Within DFT-r2SCAN, Sr2TiRuO6 (Fm-3m, No. 225) is found to have a V/N of 12.0 Å³/atom.
Al2SiTe (I-42d, No. 122) was studied in PBE0, where its computed minimum direct band gap equals 2.233 eV, its isotropic shear modulus μ (Hill approximation) equals 33.21 GPa, its Young's modulus (Voigt–Reuss–Hill average) equals 83.92 GPa, its C11 equals 89.40 GPa, its C12 equals 43.73 GPa and its C13 equals 43.09 GPa.
Within G0W0+BSE, KLiO (Cmce, No. 64) (+2.25% shear strain between [100] and [010]) is found to have a RI at 589 nm (incl. excitons) of 1.834.
Within DFT-PBEsol, ordered MgSe0.5Te0.5 (R-3m, No. 166) is found to have an aggregate compressional wave velocity VP of 4.810 km s⁻¹, a speed of sound (shear waves, polycrystal) of 2.847 km s⁻¹ and a θD from the mean sound velocity of 330.4 K.
Within DFT-PBEsol, hexagonal Ni2Si is found to have a V/N of 10.6 Å³/atom. In the lab, Ni2Si (P63/mmc) shows a volume of 10.51 Å³/atom (diffraction).
Zn2GeO4 (Imma, No. 74) was studied in SevenNet-l3i5+D3(BJ) (machine-learned potential), where its V/N equals 10.8 Å³/atom. As measured, Zn2GeO4 (R-3) has a volume of 13.41 Å³/atom (diffraction).
BaCd2AuZn (I4mm) (on the lattice of BaMg2AuZn) was studied in DFT-PBEsol, where its bulk resistivity at room temperature equals 25.3 μΩ-cm.
Within DFT-PBEsol, Sc2InN3 (C2/m, No. 12) (remark: without LO-TO splitting) is found to have a highest optical phonon frequency at Γ of 604 cm^-1.
MgAg2GeSe4 (I-4, No. 82) (+1.6% uniaxial strain along [100]) was studied in DFT-PBEsol, where its lowest q = 0 optical phonon frequency ν_opt (minus sign if imaginary) equals 18.03 cm^-1.
BaPdCuAl (R3m, No. 160) was studied in DFT-HSE06, where its computed band gap equals 0.00 eV.
Within DFT-r2SCAN, Al3Ni2 (Immm, No. 71) (+1% biaxial strain in the (100) plane) is found to have a V/N of 13.1 Å³/atom.
ordered BCl1.5I1.5 (Pm, No. 6) was studied in SCAN, where its computed band gap equals 3.35 eV.